Simulation summary

- cubic Ta3Ir in Pm-3n, cell parameters taken from Mo3Ir: r2SCAN nearest-neighbor distance averaged over all atoms 2.560 Å, mean bond length between the Ta site and its 14 nearest neighbours 2.890 Å
- cubic Ni3PtN in Pm-3m: PBEsol+DMFT largest paramagnetic-state d-shell local moment at long times 0.207 Bohr magnetons, largest instantaneous d-electron local moment 1.092 Bohr magnetons, quasiparticle mass enhancement factor m*/mb 1.529
- monoclinic AgAuS in P21/m, (100) plane strained biaxially by +2%, remaining dimensions unchanged: SevenNet-l3i5+D3(BJ) (machine-learned potential) (remark: without LO-TO splitting) highest phonon wavenumber at q = 0 (without LO–TO splitting) 318 cm⁻¹
- Au3Cu5 in Cmmm, at 6 GPa: EAM (force field) mean atomic volume 13.2 Å³/atom
- monoclinic Ca2AgCuS4 in C2/m: PBEsol formation enthalpy -1.08 eV/atom
- trigonal Ag2CrO2 in P-3m1: r2SCAN magnetic moment per atom 0.55 μB/atom
- tetragonal NiSn4 in I4/mmm, biaxially strained by -1.2% in the (001) plane: r2SCAN (remark: without LO-TO splitting) highest phonon wavenumber at q = 0 (without LO–TO splitting) 178 cm⁻¹
- rhombohedral vanadium trichloride in R-3c: LDA calculated band gap 0.00 eV; vs experiment: VCl3 (R-3): band gap = 2.08 eV (film, 1 layer, 4.3 K, scanning tunnelling spectroscopy)
- monoclinic Nb4C2SeSTe2 in Cm, (100) plane strained biaxially by +1.5%, remaining dimensions unchanged: optPBE-vdW density of states within about 0.2 eV of the Fermi energy 0.198 states/eV per atom
- Na2HgSnSe3S in P1: PBEsol average distance d_avg from S to the 4 nearest atoms 2.617 Å
- NbAsS in Immm: BEEF-vdW formation enthalpy -0.67 eV/atom
- monoclinic LuScGe2O7 in C2, cell parameters taken from LaScGe2O7: PBEsol lowest q = 0 optical phonon frequency ν_opt (minus sign if imaginary) 73.67 cm⁻¹